First-principles data

Zn_Mg⁰ in Mg4ZnSe5 (I4/m, #87) (supercell of 30 atoms) was studied in HSE06@PBE, where its computed maximum bandgap in the neighbourhood of the Fermi energy equals 1.632 eV and its computed HOMO-LUMO gap equals 1.632 eV. Within PW91, SnSi5 (P31m, #157) is found to have a computed maximum bandgap in the neighbourhood of the Fermi energy of 0.277 eV and a computed HOMO-LUMO gap of 0.277 eV. In the lab, undoped LiInSe2 (Pna21) shows a band gap of 2.8 eV (295 K, optical absorption). Within HSEsol, Li_In⁰ in beta-NaFeO2-type lithium indium diselenide (supercell of 32 atoms) is found to have a computed maximum bandgap in the neighbourhood of the Fermi energy of 2.065 eV, a computed HOMO-LUMO gap of 0.171 eV, a total spin moment per cell of 2 Bohr magnetons and a largest on-site spin moment of 0.244 Bohr magnetons. Vac_N⁰ (next to 3 Si) in Ge3Si3N8 (P-6, #174) (supercell of 28 atoms) was studied in LDA (remark: doubtful: the moment doesn't fit the electron count, so bands are partly filled on this k-mesh), where its computed maximum bandgap in the neighbourhood of the Fermi energy equals 2.200 eV and its computed HOMO-LUMO gap equals 0.000 eV. I_S in a sheet of molybdenum disulfide (MoS2) (7.14% I substitution) was studied in r²SCAN, where its computed maximum bandgap in the neighbourhood of the Fermi energy equals 1.245 eV and its computed HOMO-LUMO gap equals 0.000 eV. Experimentally, unstrained HgGa2S4 (I-4) has a band gap of 2.84 eV. Within GGA-PBE, defect chalcopyrite HgGa2S4 (I-4) (under +1% of biaxial strain in the (001) plane) is found to have a computed maximum bandgap in the neighbourhood of the Fermi energy of 1.575 eV and a computed HOMO-LUMO gap of 1.575 eV. Within HSE06@PBE, Nb_Zr (site 1 of 2) in HfZr3O8 (P-42m, #111) (1 in every 6 substituted) is found to have a computed maximum bandgap in the neighbourhood of the Fermi energy of 3.542 eV, a computed HOMO-LUMO gap of 1.760 eV, a total spin moment per cell of 1 Bohr magnetons and a largest on-site spin moment of 0.717 Bohr magnetons. Within HSE06@PBE, Y3SiN4Br (P-43m, #215) is found to have a computed maximum bandgap in the neighbourhood of the Fermi energy of 3.149 eV and a computed HOMO-LUMO gap of 3.149 eV. Vac_Ti⁰ in SrCaTi2O6 (I-42m, #121) (supercell of 40 atoms) was studied in PBE+U (remark: doubtful: the moment doesn't fit the electron count, so bands are partly filled on this k-mesh), where its computed maximum bandgap in the neighbourhood of the Fermi energy equals 2.399 eV and its computed HOMO-LUMO gap equals 0.000 eV. Cu_i⁰ in Ga2S2Te (I41md, #109) (supercell of 30 atoms) was studied in GGA-PBE, where its computed maximum bandgap in the neighbourhood of the Fermi energy equals 1.634 eV and its computed HOMO-LUMO gap equals 0.000 eV. Within HSE, a vanadium dopant on a silicon site (site 1 of 2) in ZrSi5N8 (I-4, #82) (1 in every 10 substituted) (remark: doubtful) is found to have a computed maximum bandgap in the neighbourhood of the Fermi energy of 2.234 eV and a total spin moment per cell of 1 Bohr magnetons. Within r2SCAN+D4, In6Al12CN17 (Cm, #8) is found to have a computed maximum bandgap in the neighbourhood of the Fermi energy of 0.862 eV. Within GGA-PBE, Zr_Ba⁰ (site 1 of 2) in Ba3ZrSn2O9 (P4/mmm, #123) (supercell of 30 atoms) is found to have a computed maximum bandgap in the neighbourhood of the Fermi energy of 1.378 eV and a computed HOMO-LUMO gap of 0.436 eV. A neutral Se vacancy (site 2 of 2) in Cd4HgSe2Te3 (Imm2) (30-atom cell) was studied in HSE06@PBE, where its computed maximum bandgap in the neighbourhood of the Fermi energy equals 1.305 eV and its computed HOMO-LUMO gap equals 1.305 eV. Within LDA, a neutral N vacancy (next to 1 Ga and 3 In) in InGaAlN3 (Cm) (36-atom cell) is found to have a computed maximum bandgap in the neighbourhood of the Fermi energy of 1.378 eV and a computed HOMO-LUMO gap of 0.000 eV. Measurements on GaAlO3 (alloy, R-3c) find a band gap of 6.45 eV (film, XPS energy-loss onset). Within PBEsol+D3(BJ), Sn_Ga in GaAlO3 (R32, #155) (1 in every 8 substituted) is found to have a computed maximum bandgap in the neighbourhood of the Fermi energy of 3.211 eV and a computed HOMO-LUMO gap of 0.000 eV. Within HSE, P substituting for C in Al2CS (R3m) (1 in 16) is found to have a computed maximum bandgap in the neighbourhood of the Fermi energy of 1.296 eV, a computed HOMO-LUMO gap of 0.000 eV and a largest on-site spin moment of 0.009 Bohr magnetons. Experimentally, LiGaS2 (Pna21) has a band gap of 4.15 eV. lithium thiogallate (LiGaS2) (R3m, #160) was studied in GGA-PBE, where its computed maximum bandgap in the neighbourhood of the Fermi energy equals 0.589 eV and its computed HOMO-LUMO gap equals 0.589 eV. Within PBE0@PBE, Sb8Se5S7 (Pm, #6) is found to have a computed maximum bandgap in the neighbourhood of the Fermi energy of 2.159 eV and a computed HOMO-LUMO gap of 2.159 eV. A free-standing 2D crystal of Bi3SbSe2Te4 was studied in HSE06@PBE, where its computed maximum bandgap in the neighbourhood of the Fermi energy equals 1.399 eV and its computed HOMO-LUMO gap equals 1.399 eV. Within HSE, Y2Bi2Se3Te3 (P1) is found to have a computed maximum bandgap in the neighbourhood of the Fermi energy of 1.315 eV and a computed HOMO-LUMO gap of 1.315 eV. Within GGA-PBE, Va_Ta⁰ (site 3 of 3) in Ta3VO10 (Amm2, #38) (supercell of 28 atoms) (remark: doubtful: the moment doesn't fit the electron count, so bands are partly filled on this k-mesh) is found to have a computed maximum bandgap in the neighbourhood of the Fermi energy of 1.639 eV and a computed HOMO-LUMO gap of 0.000 eV. Within HSE, Ge_i⁰ in trigonal Ge2Bi2Te5 (supercell of 36 atoms) is found to have a computed maximum bandgap in the neighbourhood of the Fermi energy of 0.730 eV and a computed HOMO-LUMO gap of 0.000 eV. As measured, LiNbO3 (R3c) has an optical gap of 3.8 eV (optical absorption). ilmenite-type LiNbO3 (R-3) was studied in PBE0@PBE, where its computed maximum bandgap in the neighbourhood of the Fermi energy equals 6.587 eV and its computed HOMO-LUMO gap equals 6.587 eV.